Computed values

AuIrS4 (space group P2/m) | r²SCAN+D3(BJ)-ATM+SOC | volume: 18.6 Å³/atom
C4H12P10S8 (space group P-1), at 2 GPa | r²SCAN+D3(BJ) | volume: 14.6 Å³/atom
LaCuGe (space group P63/mmc) | DFT-PBEsol | volume: 21.2 Å³/atom
KBiSn2O6 (space group R3) | MACE-MPA-0 (machine-learned potential) | volume: 14.0 Å³/atom
Rb2Se5Si2 (space group C2/c), -2.4% biaxial strain in the (001) plane | hybrid DFT (HSE06) | volume: 33.6 Å³/atom
Mg3O12Si2Ti2Zn (space group P1) | DFT-PBEsol | volume: 10.9 Å³/atom
sulfur (S) (space group P3_221) | rev-vdW-DF2 (remark: doubtful: it relaxed to a cell whose proportions differ from the given one's by over 8%) | volume: 23.7 Å³/atom; vs measured: S (Fddd): volume 25.76 Å³/atom (298 K, diffraction)
CaCoIn (space group Pnma), at 1 GPa | hybrid DFT (HSE06) | volume: 20.3 Å³/atom
C5H4N2O3S2 (space group P-1), at 2 GPa | r²SCAN+rVV10 | volume: 9.9 Å³/atom; vs measured: C5H4N2O3S2 (P-1) at ambient pressure: volume 11.38 Å³/atom (293 K, diffraction)
BiF6Mg (space group C2/m) | rev-vdW-DF2 | volume: 14.1 Å³/atom
AgCu3Ru2 (space group Amm2), +3% uniaxial strain along [001] | PET-OMat-S (machine-learned potential) | volume: 13.9 Å³/atom
Sc4TiSe3 (space group Cmmm) | PET-OMat-S (machine-learned potential) (remark: not the ground state) | volume: 21.4 Å³/atom